First-principles data

Compound & Space group & System & Theory & Remark & Result & experiment \\
\hline
CdPbNa$_{2}$Cl$_{6}$ & R3 & +0.5% uniaxial deformation along [1$\bar{1}$00] & GW (G0W0@HSE06) & - & calculated VBM–CBM gap 5.88 eV & - \\
Sn$_{2}$Ge$_{2}$STe$_{3}$ & R3m & biaxially strained by +3% in the (0001) plane, cell otherwise fixed & PBE0 & - & calculated lowest direct bandgap 1.505 eV & - \\
tetragonal silicon disulfide & - & [110]–[001] shear strain: +3.38% & DFT (PBEsol) & - & strain energy per atom 2.494 meV atom⁻¹; shear stress 1.091 GPa & - \\
H$_{2}$AlBr$_{5}$ & P1 & - & HSE06+D3 & - & calculated VBM–CBM gap 5.61 eV & - \\
BeS & P-3m1 & -2% biaxial strain in the (0001) plane & HSE06+D3 & - & V/N 15.2 Å³ per atom & - \\
Sn$_{2}$ZrY$_{3}$ & P$\bar{4}$m2 & - & DFT (PBEsol) & - & calculated VBM–CBM gap 0.00 eV & - \\
RuLaSr$_{2}$O$_{6}$ & R$\bar{3}$ & - & DFT (PBEsol) & not the ground state & V/N 14.5 Å³ per atom & - \\
PdK$_{2}$Se$_{2}$ & Immm & - & DFT (PBEsol) & - & V/N 26.4 Å³ per atom & - \\
LaAg2GeSi & I4mm & - & DFT (PBEsol) & - & formation energy -0.53 eV atom⁻¹ & - \\
Cs3TaO2S2 & Imm2 & - & r2SCAN meta-GGA & - & average ε$_{∞}$ 2.841; isotropically averaged refractive index n(λ → ∞) 1.686 & - \\
SrRu2O6 & P-31m & +2.25% shear strain between [1-100] and [0001] & r2SCAN meta-GGA & without LO-TO splitting & maximum zone-center phonon frequency (no LO-TO splitting) 669 cm^-1 & unstrained SrRu2O6 (layered hexagonal, Ru honeycomb, P-31m): highest zone-centre phonon = 632.5 cm⁻¹ (powder, 300 K, polarized Raman) \\
CuPt & Pm$\bar{3}$m & - & EAM (force field) & - & V/N 12.5 Å³ per atom & - \\